Calculated properties

| formula | symmetry | case | functional | remark | result | observed |
|---|---|---|---|---|---|---|
| In2Ga5As7 | R3m, rhombohedral | - | MACE-MPA-0+D3(BJ) (machine-learned potential) | - | heat of formation -0.25 eV/atom | - |
| Ta2NbC3 | P4/nmm | - | r2SCAN | - | ρ(300 K) 23.8 μΩ-cm | - |
| Ca4LaB3O10 | Cm, monoclinic | at p = 7.5 GPa | GW (G0W0@HSE06) | - | calculated smallest valence-to-conduction band gap at the same k-point 7.284 eV | - |
| YTi2AlC | P4/mmm, tetragonal | - | PET-OMAD-S (machine-learned potential) | - | heat of formation -0.45 eV/atom | - |
| AsSeCl | P3m1, trigonal | +3% (0001) biaxial strain | PET-MAD-S 1.6+D3(BJ) (machine-learned potential) | - | strain energy 12.00 meV per atom; average of the two in-plane principal stresses (tension taken as positive) 2.588 GPa | - |
| SrNb2O6 | C2/m | - | r2SCAN | - | ω_max(Γ) of the simulation cell 858.2 cm⁻¹ | - |
| NaCrTiS4 | Cm | at 5 GPa | HSE06 | - | maximum first-shell bond length around chromium 2.404 Å; relative volume change -9.357 % | - |
| K2BaPtO4 | I-4m2, tetragonal | - | HSE06 | - | mean atomic volume 17.5 Å³ per atom | - |
| Ta4C | I41/amd | - | PBEsol | - | electronic DOS in a window of about ±0.2 eV centered on the Fermi energy 0.517 states/eV per atom | - |
| Sr2Zn3Al | Cm, monoclinic | - | PET-MAD-S 1.6 (machine-learned potential) | - | mean atomic volume 23.8 Å³ per atom | - |
| FrBa2F5 | I4/mmm | - | PET-MAD-S 1.6 (machine-learned potential) | - | heat of formation -3.72 eV/atom | - |
| Ca2CdTeO6 | R3, rhombohedral | - | PBEsol | - | softest optical mode frequency at q = 0 (negative if unstable) 120.4 cm⁻¹; average ε∞ 4.230; polarization-averaged long-wavelength refractive index 2.057; birefringence Δn (ne − no) -0.019 | - |
| ReNiB2 | Amm2, orthorhombic | - | HSEsol | - | softest optical mode frequency at q = 0 (negative if unstable) 129.4 cm⁻¹ | - |
| MgAg2GeS4 | P-42m, tetragonal | constrained to the MgAg2SnS4 lattice | LDA | - | calculated smallest valence-to-conduction band gap at the same k-point 0.442 eV | - |
| NbAgCo3Ni | R3m | +1.5% biaxial strain in the (0001) plane | r2SCAN | - | ε⊥ (normal to the (0001) plane) -1.004 % | - |
| HfTiZrPd | P4mm, tetragonal | - | SOGGA11 | - | mean atomic volume 19.5 Å³ per atom | - |
| TiNbPtAl3 | Amm2 | - | LDA | doubtful: it includes the strain energy of another functional's geometry | heat of formation -0.65 eV/atom | - |
| Ca2SnF8 | C2/m, monoclinic | +1.5% [010]/[001] shear strain | HSE06+BSE | - | binding energy of the first direct exciton 1.656 eV; excitation energy of the lowest-lying bright excitonic state 5.562 eV; BSE refractive index at 589 nm 1.533 | - |
| B1 ZrC | - | - | HSEsol | - | mean atomic volume 12.7 Å³ per atom | volume = 12.98 Å³/atom (298 K, diffraction) |
| Ti2RuZn | P4/mmm, tetragonal | - | SCAN | - | electronic DOS in a window of about ±0.2 eV centered on the Fermi energy 0.383 states/eV per atom; avg. Fermi velocity vF 3.221 10⁵ m/s | - |
| Cd2MnS3 | P6_3mc, hexagonal | - | vdW-DF-cx | not the ground state | net magnetic moment μ 0.83 Bohr magnetons per atom | - |
| CdHgSe2 | Cm | -1.5% biaxial strain in the (001) plane | HSE06 | - | calculated smallest valence-to-conduction band gap at the same k-point 0.670 eV | - |
| Cd2Zn2Se3Te | C2, monoclinic | - | HSE06 | - | heat of formation -0.75 eV/atom | - |
| Mn2FeGa | F-43m, cubic | (001) biaxial strain, ε∥ = -3%, ε⊥ = 0 | HSE12 | - | electronic DOS in a window of about ±0.2 eV centered on the Fermi energy 0.302 states/eV per atom; degree of spin polarisation around EF -35.91 %; highest spin magnetic moment among all atomic sites 4.368 μ_B | - |